DFT results

| compound | symmetry | case | functional | remark | result | measured |
|---|---|---|---|---|---|---|
| LaAlTe2 | Pm | uniaxially strained by -2.4% along [001] | HSE06 | - | lattice constant a 4.484 Å; cell length b 4.435 Å; c-axis length 6.169 Å; crystallographic density Dx 6.058 g cm⁻³; mean nearest-neighbour (NN) spacing 2.848 Å; shortest bond length from Al to its first coordination sphere 2.657 Å | - |
| LiSrBi | P4/nmm | - | r2SCAN | doubtful | CBM effective mass 0.20 m0 | - |
| AlMo5 | Cmmm | - | HSE06 | - | lowest ω_opt(Γ) (< 0 if imaginary) 160.5 cm^-1 | - |
| AuIn | Pnma | - | rMS-RPBEl | - | formation energy per atom -0.25 eV/atom | AuIn (phase not stated): formation enthalpy -10.8 kcal/mol (298.15 K) |
| zircon (ZrSiO4) | - | +4.5% equibiaxial strain in (110), other strain components zero | LC-ωPBE | - | computed band-gap energy 11.65 eV | unstrained ZrSiO4 (I41/amd): band gap 7.1 eV (estimate from synchrotron-excited luminescence spectra) |
| Li2CoSnS4 | I-42m | - | HSE06 | - | harmonic average of the effective mass of holes over crystal directions 1.273 m0; largest atomic spin magnetic moment 2.602 μ_B | - |
| Ba2Cd2Au4LiZn | C222 | - | HSE06 | - | computed band-gap energy 0.00 eV | - |
| HfZrGe2As2 | P4mm | - | r2SCAN | - | electronic density of states near the Fermi level (within about 0.2 eV) 0.321 states/eV per atom; Hill-averaged shear modulus GH 73.15 GPa; Young's modulus E in the Hill approximation 182.1 GPa; elastic stiffness coefficient c11 231.8 GPa; elastic stiffness coefficient c12 65.11 GPa; elastic stiffness coefficient c13 60.30 GPa | - |
| Pb2CoZnO2Se2 | P3m1 | - | r2SCAN | not the ground state | formation energy per atom -0.90 eV/atom | - |
| Sr2Au2SSeF2 | P4mm | - | r2SCAN | - | formation energy per atom -2.10 eV/atom | - |
| Li2B2STe2Se | C2 | - | revTPSS | - | CBM effective mass 0.42 m0 | - |
| MgCd2ZnS4 | P-42m | on the lattice of MgCd2ZnSe4 | LDA | - | computed band-gap energy 1.09 eV | - |
| Ti6HfNb2In3 | Cmmm | +2.4% equibiaxial strain in (001), other strain components zero | HSE06 | - | computed band-gap energy 0.00 eV | - |
| W2Re | Cmmm | - | r2SCAN | without LO-TO splitting | ω_max(Γ) 208 cm^-1 | - |
| Au3Ga2 | P-3m1 | - | MS-B86bl | - | formation energy per atom -0.21 eV/atom | - |
| AgAsCO | P21/m | - | HSE06+D3 | - | computed Eg^dir 2.805 eV | - |
| Ir2RhNi | I-4m2 | - | PET-OMat-S (machine-learned potential) | - | V/N 13.5 A^3/atom | - |
| TiW3 | Immm | - | HSE06 | - | lowest ω_opt(Γ) (< 0 if imaginary) 147.8 cm^-1 | - |
| FrAgCu2Se2 | C2/m | +2% equibiaxial strain in (010), other strain components zero | r²SCAN+D3(BJ) | - | lowest ω_opt(Γ) (< 0 if imaginary) 41.52 cm^-1; one-third of the trace of the high-frequency dielectric tensor 4.769; directionally averaged long-wavelength refractive index 2.184 | - |
| K3RbAg2Sb2 | Pm | - | HSE06 | - | computed band-gap energy 1.71 eV | - |
| HfPtNiZn | F-43m | +2% equibiaxial strain in (111), other strain components zero | PET-OMat-S (machine-learned potential) | without LO-TO splitting | ω_max(Γ) 160 cm^-1 | - |
| Au4O3 | I41/amd | - | HSE06 | - | computed band-gap energy 0.00 eV | - |
| Ir2CoAl3 | P-3m1 | - | AM05 | - | formation energy per atom -0.82 eV/atom | - |
| ZrRhP | F-43m | - | PBEsol | - | K0 175 GPa | - |
| Mg5ZnO6 | P4/mmm | external pressure of 6 GPa | r²SCAN0 | - | computed band-gap energy 6.16 eV | - |
| TaCo2Al2 | Fmmm | - | PBEsol | - | V/N 13.2 A^3/atom | - |
| MgRuRhSi | F-43m | - | SCAN | - | formation energy per atom -0.69 eV/atom | - |
| Al2S3 | R-3c | external pressure of 4 GPa | HSE06 | - | computed band-gap energy 3.42 eV | Al2S3 (α, P61) at ambient pressure: band gap 4.1 eV (300 K) |
| GaAs | P63/mmc | - | r2SCAN | - | electronic density of states near the Fermi level (within about 0.2 eV) 0.387 states/eV per atom; intraband plasma frequency ωp (isotropic average) 6.785 eV; free-carrier plasma energy in the ab plane 6.729 eV; intraband plasma frequency ωp (E ∥ c) 6.896 eV; mean ρ0 × λ over crystal directions 11.01 10⁻¹⁶ Ω m²; bulk resistivity × MFP, basal plane 10.82 10⁻¹⁶ Ω m² | - |
| CaAuSb | P63mc | - | PBEsol | - | electronic density of states near the Fermi level (within about 0.2 eV) 0.065 states/eV per atom; Hill-averaged shear modulus GH 32.43 GPa; Young's modulus E in the Hill approximation 83.07 GPa; elastic stiffness coefficient c11 132.5 GPa; elastic stiffness coefficient c12 71.86 GPa; elastic stiffness coefficient c13 39.35 GPa | - |
| InGa3Te3S | P3m1 | under biaxial strain of -1% in the (0001) plane | PBEsol+D3(BJ) | - | computed Eg^dir 0.693 eV | - |
| MgSiO3 post-perovskite | - | sheared by +1.12% between the [010] and [100] axes | HISS | - | computed Eg^dir 8.636 eV; energy relative to the unstrained structure 0.259 meV per atom; shearing stress 0.937 GPa | unstrained MgSiO3 (enstatite, Pbca): band gap 8.8 eV (300 K, normal-incidence specular reflectance) |